Compound; Symmetry; Case; Method; Remark; Volume per atom [A^3/atom]; measured
monoclinic AlGaIn2N4; Cm, monoclinic; [100] axis strained uniaxially by -0.75%; GFN1-xTB (tight binding); -; 14.8; -
orthorhombic B3CoHf3Ru2; Amm2, orthorhombic; under biaxial strain of +2% in the (100) plane; PBEsol; -; 12.6; -
tetragonal AlLa2O6Sc; I4/m, tetragonal; under biaxial strain of +0.5% in the (100) plane; PET-MAD-S 1.6 (machine-learned potential); -; 12.0; -
monoclinic Al2Ga2O8Sn; C2/m, monoclinic; [001] axis strained uniaxially by +2%; PBE; -; 11.4; -
tetragonal CsF4KMn; I4mm, tetragonal; -; CHGNet 0.3.0+D3(BJ) (machine-learned potential); -; 18.4; -
W4S3Se5; P3m1; -; GFN1-xTB (tight binding); -; 18.1; -
monoclinic Au2ClI5Rb2; Cm, monoclinic; under biaxial strain of -1% in the (100) plane; PET-OMat-S (machine-learned potential); -; 42.2; -
orthorhombic O4SiSn; Ima2, orthorhombic; -; PBE; -; 24.0; -
rhombohedral Si9Sn; R3m, rhombohedral; -; PBEsol; -; 21.3; -
GeZnO2; P4mm; at 6 GPa; LDA; -; 12.0; -
A15 AuTi3; -; under biaxial strain of +1% in the (001) plane; EAM (force field); -; 18.7; unstrained AuTi3 (Pm-3n): volume = 16.54 Å³/atom (diffraction)
orthorhombic Hg2SeTe6Zn5; Imm2, orthorhombic; -; PET-MAD-S 1.6+D3(BJ) (machine-learned potential); -; 28.8; -
CsCl-type cesium auride; -; 6 GPa; PET-OMAD-S+D3(BJ) (machine-learned potential); -; 27.0; CsAu (Pm-3m) at ambient pressure: volume = 38.71 Å³/atom (diffraction)
monoclinic SSe3W2; C2/m, monoclinic; -; GFN1-xTB (tight binding); -; 18.4; -
wurtzite aluminum nitride; P63mc, hexagonal; 12 GPa; PBE; -; 10.1; AlN (P63mc) at ambient pressure: volume = 10.43 Å³/atom (diffraction)
ZrNbNi2; Pm; -2.4% uniaxial strain along [010]; PET-OMAD-S (machine-learned potential); -; 15.1; -
monoclinic HfN6Nb4Ta; Pm, monoclinic; [010] axis strained uniaxially by -2.4%; r2SCAN; -; 10.7; -
MoCu; P4/nmm; -; EAM (force field); doubtful: it relaxed to a cell whose proportions differ from the given one's by over 8%; 14.5; -
copper cobaltite spinel; -; -; PBE; -; 9.6; -
β-lithium gallium oxide; -; [010] axis strained uniaxially by -1%; PBEsol; -; 10.7; unstrained LiGaO2 (Pna21): volume = 10.75 Å³/atom (diffraction)
AgAl; R-3m; -; PET-OMat-S (machine-learned potential); -; 16.9; -
rhombohedral HfNbO4; R-3m, rhombohedral; -; PBE; -; 10.8; -
cubic BiPb; Pm-3m, cubic; -; LAK; -; 34.8; -
orthorhombic GeSi; Pmma, orthorhombic; under biaxial strain of -1.2% in the (100) plane; PET-MAD-S 1.6 (machine-learned potential); -; 21.0; -